Calculated properties

ordered Pb2Cu2Te0.5S0.5Se2 in #2 by DFT-PBEsol => cell volume per atom 22.6 Å³ per atom
ordered Zr2Te2.5S0.5 in #12 by PET-OMAD-S (machine-learned potential) => G_Hill 37.30 GPa, Hill Young's modulus EH 91.66 GPa, νH 0.229, polycrystalline longitudinal elastic wave velocity vl 3.955 km/s, aggregate shear-wave velocity VS 2.346 km/s, elastic-constant Debye temperature TD 263.3 K
TaMoSi2C4 in P3m1 by MACE-MPA-0 (machine-learned potential) => elastic tensor component C44 54.92 GPa, νH 0.319, polycrystalline longitudinal elastic wave velocity vl 6.320 km/s, aggregate shear-wave velocity VS 3.261 km/s, elastic-constant Debye temperature TD 474.1 K
TiNb2 in #63, biaxially strained by +2% in the (100) plane, cell otherwise fixed by SevenNet-l3i5 (machine-learned potential) => strain energy Es 12.78 meV per atom, ⟨σ∥⟩ (tension positive) 5.526 GPa
magnesium pyrophosphate in #14, lattice parameters set to Fe2P2O7 values by MS1 => hole effective mass (harmonic mean over directions) 3.243 m₀
WNi4Ag3 in #139 by PET-OMat-S (machine-learned potential) => bulk modulus 153 GPa
ZrB12 in Fm-3m, -1.2% biaxial strain in the (111) plane by DFT-HSE06 => cell volume per atom 7.5 Å³ per atom; vs lab value: unstrained ZrB12 (Fm-3m): volume 7.82 Å³/atom (293 K, diffraction)
Nb2MoS2Se4 in #156, uniaxial strain ε = +2.4% along [11-20] by PBEsol+DMFT => long-time d-shell moment in the paramagnet (maximum over sites) 0.263 μ_B, maximum equal-time d-shell moment 1.759 μ_B, effective mass enhancement 1.167